First-principles data

KTaO3 (Pnma) / r²SCAN / a-axis lattice constant 5.194 angstrom / unit-cell parameter b 12.39 angstrom / c lattice constant 4.730 angstrom / D_calc 5.847 g/cm³ / avg. NN distance rNN 2.067 angstrom / min. NN distance for Ta 1.922 angstrom [experiment: KTaO3 (cubic perovskite, Pm-3m): density = 7.022 g/cm³ (calculated from crystal structure)]
ZrMo2N3 (P6322), +1.2% biaxial strain in the (11-20) plane / LDA / near-Fermi-level density of states (DOS, window half-width ≈ 0.4 eV) 0.402 states/eV per atom / E_strain 5.357 meV per atom / average of the two in-plane principal stresses (tension taken as positive) 7.086 GPa
CdZnTe2 (P-4m2) / Stillinger-Weber (force field) (remark: without LO-TO splitting) / highest phonon wavenumber at q = 0 (without LO–TO splitting) 262 cm⁻¹
RuBiFe2O6 (R3) / MACE-MPA-0 (machine-learned potential) / lowest zone-center optical phonon frequency (negative if imaginary) 101.2 cm⁻¹
B2 CoFe (Pm-3m) / GGA-PBE / E_form -0.07 eV/atom
ordered Hf0.25Zr0.75O2 (P-4m2) / PBEsol0 / calculated direct band gap 6.478 eV
fluorite-type CoSi2 / GFN1-xTB (tight binding) (remark: without LO-TO splitting) / highest phonon wavenumber at q = 0 (without LO–TO splitting) 337 cm⁻¹
ordered In0.25Ga0.75Sb (P3m1), -1.5% (0001) biaxial strain / GGA-PBE / E_strain 4.494 meV per atom / average of the two in-plane principal stresses (tension taken as positive) -1.508 GPa
Lu2InGaO6 (P-3m1) / WC (remark: doubtful: it includes the strain energy of another functional's geometry) / E_form -2.39 eV/atom
ordered HgS0.75Se0.25 (P3m1) / GGA-PBEsol / elastic modulus C44 12.70 GPa / Poisson's ratio (Voigt–Reuss–Hill average) 0.379 / longitudinal acoustic velocity (polycrystalline average) 3.161 km s⁻¹ / shear sound speed (polycrystalline) 1.396 km s⁻¹ / Debye temperature (elastic) 157.9 K
Au4NBr (P-43m) / revPBE / average electron effective mass 0.37 m_e
MoSSe, 2D sheet, in-plane uniaxial ε = +1.6%, ⊥ shortest lattice translation, other dimensions kept constant / LDA (remark: doubtful) / ionization potential (IP) 6.27 eV
W3PtS5Se3 (P3m1) / r2SCAN+D3(BJ) / calculated electronic band gap 0.00 eV
YGaAlN3 (Imm2) / HSE06@PBE / calculated electronic band gap 2.66 eV
SnSi2Ge3 (I-4m2) / GGA-PBE / shear modulus (VRH average) 45.65 GPa / VRH-averaged elastic modulus E 110.0 GPa / elastic modulus C11 130.2 GPa / elastic modulus C12 16.91 GPa / elastic modulus C13 39.11 GPa
4H-Ge / MS2 / V/N 23.0 Å³ per atom [experiment: Ge (Fd-3m): volume = 22.63 Å³/atom (diffraction)]
TlInN2 (P3m1), (10-10) biaxial strain, ε∥ = +2%, ε⊥ = 0 / GGA-PBE / E_strain 9.512 meV per atom / average of the two in-plane principal stresses (tension taken as positive) 4.100 GPa
TiNb2N3 (P-3m1) / r²SCAN / V/N 10.3 Å³ per atom
Pb2SnTaO6 (P4/mmm) / SevenNet-0 (machine-learned potential) / V/N 14.0 Å³ per atom
Ti3Nb2N5 (R-3m) / MACE-MPA-0 (machine-learned potential) / elastic modulus C44 196.9 GPa / Poisson's ratio (Voigt–Reuss–Hill average) 0.283 / longitudinal acoustic velocity (polycrystalline average) 8.376 km s⁻¹ / shear sound speed (polycrystalline) 4.609 km s⁻¹ / Debye temperature (elastic) 708.5 K
CuSn3O4 (P4mm) / r2SCAN+rVV10 / V/N 16.3 Å³ per atom
TaNbO5 (P21/m), at 8 gigapascals / HSE06@PBE / calculated electronic band gap 4.03 eV
ordered Hf0.5Zr0.5TaSe4 (P2/m) / LDA / near-Fermi-level density of states (DOS, window half-width ≈ 0.4 eV) 0.414 states/eV per atom
ordered In0.5Al1.5O3 (Cm), +1% (001) biaxial strain / HSE06@PBE / calculated direct band gap 4.912 eV